{"formula": "omega-Nb", "xc": "DFT (PBE)", "elastic stiffness constant C44 [GPa]": -1.75}
{"formula": "Sc2V2CoCu", "sg": "P4/mmm, tetragonal", "xc": "PET-OMat-S (machine-learned potential)", "elastic stiffness constant C44 [GPa]": 60.07, "Poisson's ratio (Voigt–Reuss–Hill average)": 0.327, "longitudinal sound speed in the polycrystalline material [km s⁻¹]": 5.347, "S-wave velocity of the polycrystalline material [km s⁻¹]": 2.712, "Debye characteristic temperature from elastic data [K]": 362.3}
{"formula": "hcp Cu", "xc": "MACE-MPA-0 (machine-learned potential)", "elastic stiffness constant C44 [GPa]": 38.57, "Poisson's ratio (Voigt–Reuss–Hill average)": 0.341, "longitudinal sound speed in the polycrystalline material [km s⁻¹]": 4.680, "S-wave velocity of the polycrystalline material [km s⁻¹]": 2.296, "Debye characteristic temperature from elastic data [K]": 334.9, "experiment": "Cu (Fm-3m): Poisson's ratio 0.34 (polycrystal, 295 K), longitudinal speed of sound 4600 m/s (293 K), transverse speed of sound 2243 m/s, or 2.243 km/s (polycrystal, unstressed, polarized parallel to later stress axis, EMAR); Cu (fcc, Fm-3m): Debye temperature 342 K (0 K, calorimetric)"}
{"formula": "B2 YZn", "xc": "DFT (PBEsol)", "elastic stiffness constant C44 [GPa]": 47.29, "orientationally averaged unscreened plasma frequency [eV]": 4.154, "ρ0λ averaged over transport directions [10⁻¹⁶ Ω m²]": 10.04, "Poisson's ratio (Voigt–Reuss–Hill average)": 0.277, "longitudinal sound speed in the polycrystalline material [km s⁻¹]": 4.402, "S-wave velocity of the polycrystalline material [km s⁻¹]": 2.444, "experiment": "C44 47.3 GPa (single crystal, single-crystal measurement)"}
{"formula": "In2BPAs2", "sg": "I-4m2, tetragonal", "xc": "PET-OMat-S+D3(BJ) (machine-learned potential)", "elastic stiffness constant C44 [GPa]": 40.30, "Poisson's ratio (Voigt–Reuss–Hill average)": 0.303, "HV (empirical estimate) [GPa]": 4.968, "longitudinal sound speed in the polycrystalline material [km s⁻¹]": 4.691, "S-wave velocity of the polycrystalline material [km s⁻¹]": 2.493, "Debye characteristic temperature from elastic data [K]": 295.9}
{"formula": "LiLa2ZnGa2", "sg": "P-6m2, hexagonal", "xc": "MACE-MPA-0 (machine-learned potential)", "remark": "doubtful: it relaxed to a cell whose proportions differ from the given one's by over 8%", "elastic stiffness constant C44 [GPa]": 27.64, "Poisson's ratio (Voigt–Reuss–Hill average)": 0.242, "longitudinal sound speed in the polycrystalline material [km s⁻¹]": 3.747, "S-wave velocity of the polycrystalline material [km s⁻¹]": 2.187, "Debye characteristic temperature from elastic data [K]": 252.5}
{"formula": "Ti3Si5C8", "sg": "P-4, tetragonal", "xc": "PET-OMAD-S (machine-learned potential)", "elastic stiffness constant C44 [GPa]": 98.60, "Poisson's ratio (Voigt–Reuss–Hill average)": 0.316, "longitudinal sound speed in the polycrystalline material [km s⁻¹]": 9.237, "S-wave velocity of the polycrystalline material [km s⁻¹]": 4.787, "Debye characteristic temperature from elastic data [K]": 709.9}
{"formula": "Co2PtSi6", "sg": "P-3m1, trigonal", "xc": "MACE-MPA-0 (machine-learned potential)", "elastic stiffness constant C44 [GPa]": 47.86}
{"formula": "Nb3V3As2", "sg": "R32, rhombohedral", "xc": "DFT (PBE)", "elastic stiffness constant C44 [GPa]": 98.53, "Poisson's ratio (Voigt–Reuss–Hill average)": 0.291, "longitudinal sound speed in the polycrystalline material [km s⁻¹]": 6.160, "S-wave velocity of the polycrystalline material [km s⁻¹]": 3.343, "Debye characteristic temperature from elastic data [K]": 447.1}
{"formula": "Hf2NbC2N", "sg": "I4mm, tetragonal", "xc": "PET-MAD-S 1.6 (machine-learned potential)", "elastic stiffness constant C44 [GPa]": 125.6, "Poisson's ratio (Voigt–Reuss–Hill average)": 0.219, "longitudinal sound speed in the polycrystalline material [km s⁻¹]": 6.310, "S-wave velocity of the polycrystalline material [km s⁻¹]": 3.787, "Debye characteristic temperature from elastic data [K]": 548.1}
{"formula": "HfW3C2", "sg": "P6_3/mmc, hexagonal", "xc": "PET-OMAD-S (machine-learned potential)", "remark": "doubtful: the cell is unstable against strain in DFT", "elastic stiffness constant C44 [GPa]": 38.57}
{"formula": "fcc Pt", "xc": "SCAN", "elastic stiffness constant C44 [GPa]": 29.74, "experiment": "C44 77 GPa (extrapolated to 0 K)"}
{"formula": "Rb2PdBr4", "sg": "P4/mmm, tetragonal", "xc": "PET-OMat-S (machine-learned potential)", "elastic stiffness constant C44 [GPa]": 4.66, "Poisson's ratio (Voigt–Reuss–Hill average)": 0.251, "longitudinal sound speed in the polycrystalline material [km s⁻¹]": 2.108, "S-wave velocity of the polycrystalline material [km s⁻¹]": 1.216, "Debye characteristic temperature from elastic data [K]": 117.7}
{"formula": "Al4PN2Sb", "sg": "P3m1, trigonal", "xc": "SevenNet-0 (machine-learned potential)", "elastic stiffness constant C44 [GPa]": 15.92, "Poisson's ratio (Voigt–Reuss–Hill average)": 0.367, "longitudinal sound speed in the polycrystalline material [km s⁻¹]": 5.274, "S-wave velocity of the polycrystalline material [km s⁻¹]": 2.416, "Debye characteristic temperature from elastic data [K]": 322.5}
{"formula": "ScTi2FeO6", "sg": "R3, rhombohedral", "xc": "MACE-MPA-0 (machine-learned potential)", "elastic stiffness constant C44 [GPa]": 38.48}
{"formula": "Mg5S3Se2", "sg": "I-4m2", "xc": "PET-OMAD-S (machine-learned potential)", "elastic stiffness constant C44 [GPa]": 21.38, "Poisson's ratio (Voigt–Reuss–Hill average)": 0.368, "longitudinal sound speed in the polycrystalline material [km s⁻¹]": 5.239, "S-wave velocity of the polycrystalline material [km s⁻¹]": 2.395, "Debye characteristic temperature from elastic data [K]": 278.9}
{"formula": "Ba2HfTe4", "sg": "I4/mmm", "xc": "MACE-MPA-0 (machine-learned potential)", "elastic stiffness constant C44 [GPa]": 13.28, "Poisson's ratio (Voigt–Reuss–Hill average)": 0.306, "longitudinal sound speed in the polycrystalline material [km s⁻¹]": 3.259, "S-wave velocity of the polycrystalline material [km s⁻¹]": 1.722, "Debye characteristic temperature from elastic data [K]": 169.6}
{"formula": "Fe2CoPd", "sg": "P-6m2, hexagonal", "xc": "EAM (force field)", "elastic stiffness constant C44 [GPa]": 40.24, "Poisson's ratio (Voigt–Reuss–Hill average)": 0.370, "longitudinal sound speed in the polycrystalline material [km s⁻¹]": 4.786, "S-wave velocity of the polycrystalline material [km s⁻¹]": 2.171, "Debye characteristic temperature from elastic data [K]": 315.3}
{"formula": "PbTiO2Se", "sg": "P4/mmm, tetragonal", "xc": "SevenNet-l3i5 (machine-learned potential)", "elastic stiffness constant C44 [GPa]": 21.53, "Poisson's ratio (Voigt–Reuss–Hill average)": 0.285, "longitudinal sound speed in the polycrystalline material [km s⁻¹]": 4.815, "S-wave velocity of the polycrystalline material [km s⁻¹]": 2.638, "Debye characteristic temperature from elastic data [K]": 342.5}
{"formula": "InGa4As5", "sg": "R3m", "xc": "MACE-MPA-0 (machine-learned potential)", "elastic stiffness constant C44 [GPa]": 23.48, "Poisson's ratio (Voigt–Reuss–Hill average)": 0.297, "HV (empirical estimate) [GPa]": 4.069, "longitudinal sound speed in the polycrystalline material [km s⁻¹]": 4.269, "S-wave velocity of the polycrystalline material [km s⁻¹]": 2.292, "Debye characteristic temperature from elastic data [K]": 261.0}
{"formula": "ZrSiC2", "sg": "P3m1, trigonal", "xc": "PET-OMat-S (machine-learned potential)", "elastic stiffness constant C44 [GPa]": 9.55, "Poisson's ratio (Voigt–Reuss–Hill average)": 0.379}
{"formula": "Cu6InSn", "sg": "P4/mmm, tetragonal", "xc": "MACE-MPA-0 (machine-learned potential)", "elastic stiffness constant C44 [GPa]": 49.49, "Poisson's ratio (Voigt–Reuss–Hill average)": 0.342, "longitudinal sound speed in the polycrystalline material [km s⁻¹]": 4.292, "S-wave velocity of the polycrystalline material [km s⁻¹]": 2.103, "Debye characteristic temperature from elastic data [K]": 289.0}
{"formula": "LuBiAl2O6", "sg": "P4/mmm", "xc": "MACE-MPA-0 (machine-learned potential)", "elastic stiffness constant C44 [GPa]": 128.9, "Poisson's ratio (Voigt–Reuss–Hill average)": 0.246, "longitudinal sound speed in the polycrystalline material [km s⁻¹]": 6.368, "S-wave velocity of the polycrystalline material [km s⁻¹]": 3.696, "Debye characteristic temperature from elastic data [K]": 558.7}
{"formula": "Li2F", "sg": "P-3m1, trigonal", "xc": "SevenNet-0 (machine-learned potential)", "elastic stiffness constant C44 [GPa]": 4.81, "Poisson's ratio (Voigt–Reuss–Hill average)": 0.376}